Ag$_{23}$LiO$_{32}$P$_8$ [I$\bar{4}$] was studied in r2SCANh, where its computed band gap equals 1.53 eV.
Ag$_4$Pd$_3$(110) surface [Immm] was studied in r2SCAN meta-GGA, where its surface energy equals 1.15 J/m2.
The (100) surface of Nb3Bi [Pm-3n] was studied in r2SCAN meta-GGA, where its adsorption energy of whole CH4 in r2SCAN equals -0.18 eV.
Within r2SCAN+rVV10, Cs$_2$N$_2$O$_5$ [Ima2] is found to have a density of 3.75 g/cm³, an energy above competing phases of 13 meV/atom and a cohesive energy of 3.91 eV/atom.
Within HSE06 with spin-orbit coupling, AgSbTe [Pnma] is found to have an inversion energy by HSE06 (negative if inverted) of -0.13 eV.
Cd7Ga8SnP8S8 [P1] was studied in r2SCAN meta-GGA, where its electronic permittivity by r2SCAN equals 8.10.
Bi$_2$CaNa(111) surface [P4/mmm] was studied in r2SCAN meta-GGA, where its surface energy equals 0.43 J/m2.
Experimentally, O3V2 (corundum, R-3c) has a density of 4.87 g/cm³ (given as specific gravity). O$_3$V$_2$ [C2/c] was studied in r2SCAN+U, where its density equals 4.91 g/cm³ and its energy above competing phases equals -47 meV/atom.
Al$_3$Cu$_2$La [P6/mmm] was studied in r2SCAN meta-GGA, where its mean energy of a set of vacancies equals 1.40 eV.
As measured, HfO3Pb (perovskite, Pbam) has a band gap of 3.4 eV (optical measurement). cubic HfO$_3$Pb [Pm$\bar{3}$m] was studied in an optimally tuned hybrid with spin-orbit coupling, where its computed band gap equals 3.32 eV.
YBi15O24 [Pm] was studied in a fit to the RPA's screening (on r2SCAN's bands), where its inverse range of the screening equals 1.27 Å⁻¹.
Within r2SCAN meta-GGA, HgMg$_2$S$_3$(110) surface [Cmc2$_1$] is found to have an ionization potential of 6.58 eV.
Hf$_4$MgN$_5$(310) surface [I4/m] was studied in r2SCAN meta-GGA (remark: on (310), next to Hf), where its barrier to splitting gaseous H2 in r2SCAN equals 0.276 eV, its barrier to splitting adsorbed H2 in r2SCAN equals 0.39 eV, its transition-state energy for splitting H2 in r2SCAN equals 0.28 eV and its energy of H2's fragments side by side in r2SCAN equals -1.11 eV.
Within r2SCAN+rVV10, AgMg$_3$Se$_4$ [Pm$\bar{3}$m] is found to have a density of 5.08 g/cm³, an energy above competing phases of 14 meV/atom, a cohesive energy of 3.55 eV/atom and a states at Fermi level of 0.16 per eV per atom.
Experimentally, BeLi2O4Si (Pc) has a density of 2.69 g/cm³ (liberite). β-BeLi$_2$O$_4$Si was studied in r2SCAN+rVV10, where its density equals 2.73 g/cm³, its energy above competing phases equals -38 meV/atom and its cohesive energy equals 5.77 eV/atom.
Ge$_2$LaMn$_2$(001) surface [I4/mmm] (slab: large) was studied in RPBE, where its adsorption energy of H by RPBE equals -0.28 eV, its adsorption energy of N by RPBE equals -0.43 eV and its adsorption energy of H less that of N by RPBE equals 0.148 eV.
Li$_{24}$Nb$_7$O$_{28}$Ru [P1] was studied in r2SCAN meta-GGA, where its density equals 3.90 g/cm³, its energy above competing phases equals 120 meV/atom and its cohesive energy equals 5.19 eV/atom.
HfTaB4 [P6/mmm] was studied in r2SCAN meta-GGA, where its density equals 11.77 g/cm³, its energy above competing phases equals 22 meV/atom, its cohesive energy equals 7.39 eV/atom and its states at Fermi level equals 0.21 per eV per atom.
GdZn$_3$(131) surface [Pnma] was studied in r2SCAN meta-GGA, where its work function equals 3.78 eV.
Zr12Nb4C15F [R3m] (no spin) was studied in r2SCAN meta-GGA, where its density equals 6.81 g/cm³, its cohesive energy equals 7.54 eV/atom and its states at Fermi level equals 0.155 per eV per atom.
BaSrMgSi2O7 [P21] was studied in HSE06 hybrid DFT, where its computed least direct gap equals 6.43 eV.
Within DD-RSH-CAM with spin-orbit coupling, Ag$_2$Se$_3$Si [P2$_1$/c] is found to have a computed excess of the least direct gap over the band gap by DD-RSH-CAM of 0.05 eV.
La$_4$Pb$_3$ [I$\bar{4}$3d] was studied in r2SCAN+rVV10, where its mean energy of a set of vacancies equals 2.43 eV.
Ga$_3$IrTi$_2$(21$\bar{3}$0) surface [P6$_3$/mmc] was studied in r2SCAN meta-GGA, where its surface energy equals 1.49 J/m2.